At the WC level, the (11-20) surface of trigonal ordered Mg0.5Zn0.5O in P3m1, #156 (8.2 Å film) shows a valence band maximum below the vacuum level of 5.5 eV.
At the PBEsol level, the (11-20) surface of rhombohedral InAlO3 in R3c, #161 (7.7 Å film) shows a valence band maximum below the vacuum level of 6.6 eV.
According to PBE+U, the (100) surface of TiO2(B) in C2/m (11.6 Å film) has a valence band maximum below the vacuum level of 7.2 eV. As measured, TiO2 (phase not stated) has an ionisation energy of 7.3 eV.
According to r2SCAN, the (100) surface of tetragonal ordered InP0.6Sb0.4 in I-4m2, #119 (8.7 Å film) has a valence band maximum below the vacuum level of 4.9 eV.
At the r2SCAN level, the (110) surface of NaAgO in F-43m (4.0 Å film) shows a valence band maximum below the vacuum level of 4.9 eV.
According to LDA, the (110) surface of chalcopyrite CuAlSe2 in I-42d (10.0 Å film) has a valence band maximum below the vacuum level of 5.6 eV.
According to PBEsol, the (001) surface of monoclinic MgCaH4 in P21/m, #11 (12.0 Å film) has a valence band maximum below the vacuum level of 4.7 eV.
According to PBE+D3, a sheet of Janus SnSSe in P3m1 (3 layers) (remark: doubtful) has a valence band maximum below the vacuum level of 5.7 eV.
At the r2SCAN+rVV10 level, a 2D slab of rhombohedral Sb2Se3 (2 layers) shows a valence band maximum below the vacuum level of 5.3 eV. Experiment gives Sb2Se3 (orthorhombic, Pbnm setting, Pnma) an ionisation energy of 5.13 eV ((100) face, XPS valence band edge and secondary electron cut-off).
At the r2SCAN level, the (010) surface of Ga3AlAs2P2 in Cm (5.9 Å film) shows a valence band maximum below the vacuum level of 5.5 eV.
At the LDA level, the (11-20) surface of rhombohedral InLiO2 in R-3m, #166 (4.8 Å film) shows a valence band maximum below the vacuum level of 5.4 eV.
At the PBE level, the (001) surface of rock-salt AgCl in Fm-3m (8.4 Å film) shows a valence band maximum below the vacuum level of 5.6 eV. Experiment gives AgCl (Fm-3m) an ionisation energy of 6 eV (photoemission threshold).
At the LAK level, the (100) surface of tetragonal Al3As2Bi in I-4m2, #119 (8.3 Å film) shows a valence band maximum below the vacuum level of 4.7 eV.
At the r2SCAN+D3(BJ) level, a 2D slab of rhombohedral ordered GaSe0.5S0.5 in R3m, #160 (1 layer) (remark: doubtful) shows a valence band maximum below the vacuum level of 6.2 eV.
According to WC, the (010) surface of monoclinic Ge2Sb2Te5 in Cm, #8 (6.0 Å film) has a valence band maximum below the vacuum level of 4.6 eV.
According to PBEsol, the (010) surface of monoclinic ordered PbS0.25Se0.25Te0.5 in C2/m, #12 (11.0 Å film) has a valence band maximum below the vacuum level of 4.5 eV.
According to r2SCAN+D3(BJ), a 2D slab of orthorhombic PAsO4 in Pnma, #62 (1 layer) has a valence band maximum below the vacuum level of 9.1 eV.
According to PBE+D3, the (11-20) surface of Mg2CdZnO4 in P3m1 (8.3 Å film) has a valence band maximum below the vacuum level of 5.7 eV.
According to HSE06@PBE, the (10-10) surface of wurtzite GaAs in P63mc, #186 (13.9 Å film) has a valence band maximum below the vacuum level of 5.2 eV. Experiment gives GaAs (F-43m) an ionisation energy of 5.5 eV (sum of gap and electron affinity).
According to PBE+D3(BJ), a (0001) slab of CO2 (about 8 Å thick, with S for the outermost O) has a valence band maximum below the vacuum level of 5.8 eV.
According to PBE+D3(BJ), a 2D slab of ordered Al0.5In0.25Ga0.25Se (remark: doubtful) has a valence band maximum below the vacuum level of 5.9 eV.
According to LDA, a 2D slab of 3R-MoSSe in R3m, #160 (2 layers) (remark: doubtful) has a valence band maximum below the vacuum level of 4.7 eV.
According to PBEsol, the (010) surface of monoclinic ordered Sc0.5In0.5N in C2/m, #12 (6.5 Å film) has a valence band maximum below the vacuum level of 4.4 eV.
At the HSE06@PBE level, a sheet of GaS in R-3m (3 layers) shows a valence band maximum below the vacuum level of 6.2 eV. In experiments on GaS (P63/mmc), the ionisation energy is 6.5 eV.